Simulation summary

When InBr [Fm-3m] is calculated with HSE06, the calculated lowest direct bandgap is 1.64 eV. In the lab, InBr (Cmcm) shows a smallest direct gap of 2.33 eV (2 K, polarised reflection).
We ran PBEsol, Reuss's bound at 300 K on cubic La3CdO [Pm-3m, cubic] and found that its bulk modulus in the Reuss approximation at 300 K calculated with the PBEsol functional is 66 GPa.